Calculated properties

crystal  symmetry  theory  cell volume per atom [Å^3/atom]  observed
Pt<sub>9</sub>FeZr<sub>2</sub>  P4/mmm  r2SCAN  16  -
BiRb<sub>6</sub>Sb  P-6m2  r2SCAN+rVV10  49  -
C5H6OS  P212121  r2SCAN+rVV10  10  -
InAuLa  P-62m  r2SCAN  25  volume 24.79 Å³/atom (diffraction)
GaBe<sub>2</sub>NaCl<sub>6</sub>  C2/c  r2SCAN  23  -
CaLaY  P4/nmm  r2SCAN  38  -
ZrRh5  Cmmm  r2SCAN  15  -
CaTb2Te4  P2/m  r2SCAN+rVV10  34  -
Sn<sub>4</sub>CsO<sub>8</sub>  I4/m  r2SCAN  15  -
SnAuSb<sub>2</sub>  Cmmm  r2SCAN+rVV10  25  -
Fr<sub>2</sub>N<sub>2</sub>O<sub>5</sub>  Ima2  r2SCAN  20  -
cesium rubidium hafnium oxide CsRbHfO3  C2/c  r2SCAN  21  -